SrLaAsS (R3m); PBEsol; formation energy: -1.8 eV/atom
B2 ScCu (Pm-3m); PBEsol; lattice constant a: 3.213 Å; density: 5.432 g/cm³; mean distance to the nearest neighbour: 2.783 Å; mean distance from Cu to its 8 nearest neighbours: 2.783 Å [experiment: a = 3.257 Å (experimental lattice constant quoted from earlier work)]
Cd3MgO4 (Pmmm); optB88-vdW; density of states within about 0.2 eV of the Fermi level: 0.062 states/eV per atom
TiHfB2 (Amm2); vdW-DF-cx; volume: 12 Å³/atom
TaNbWCu (P4mm); r2SCAN+SOC; density of states within about 0.2 eV of the Fermi level: 0.850 states/eV per atom; mean Fermi velocity: 3.047 10⁵ m/s
HfSiO4 (I41/amd), +1.5% uniaxial strain along [001]; PBEsol; energy relative to the unstrained cell: 2.781 meV/atom; uniaxial stress, positive in tension: 5.681 GPa
BaCaC4N4S4 (C2); HSE06 (remark: without LO-TO splitting); highest zone-center phonon: 2145 cm-1
Ru2Al3 (I4/mmm); HSE06; volume: 13 Å³/atom
SrCaNI (P63mc); r²SCAN (remark: without LO-TO splitting); highest zone-center phonon: 444 cm-1
LaCoSi (I41md), on the lattice of LaPdSi; HSE06; density of states within about 0.2 eV of the Fermi level: 0.595 states/eV per atom
BaSrPtGa (R3m), pressure: 2 GPa; r²SCAN; volume: 33 Å³/atom
LaY2ZrO (P4/mmm); SCAN+rVV10; volume: 23 Å³/atom